DFT results

| formula | symmetry | system | functional | result | lab value |
|---|---|---|---|---|---|
| trigonal InY2AlN4 | P3m1 | (0001) plane strained biaxially by +0.5% | CHGNet 0.3.0 (machine-learned potential) | total energy per atom referenced to zero strain 0.350 meV per atom; mean in-plane stress (negative in compression) 0.696 GPa | - |
| monoclinic CdSiO3 | C2/c | at 2 GPa | DFT (PBE) | enthalpy difference with respect to the Pmn21 structure -218.6 meV per atom | - |
| hexagonal CoCu | P-6m2 | (11-20) plane strained biaxially by -1.6% | DFT (PBEsol) | ε_⊥ (normal to the (11-20) plane) 1.577 % | - |
| α-quartz SiO2 | P3221 | uniaxial [0001] strain of +2.25% | GW (G₀W₀@PBEsol) | theoretical lowest direct bandgap 9.145 eV | unstrained SiO2 (P42/mnm): optical gap = 8.75 eV (single crystal, 290 K, optical absorption threshold) |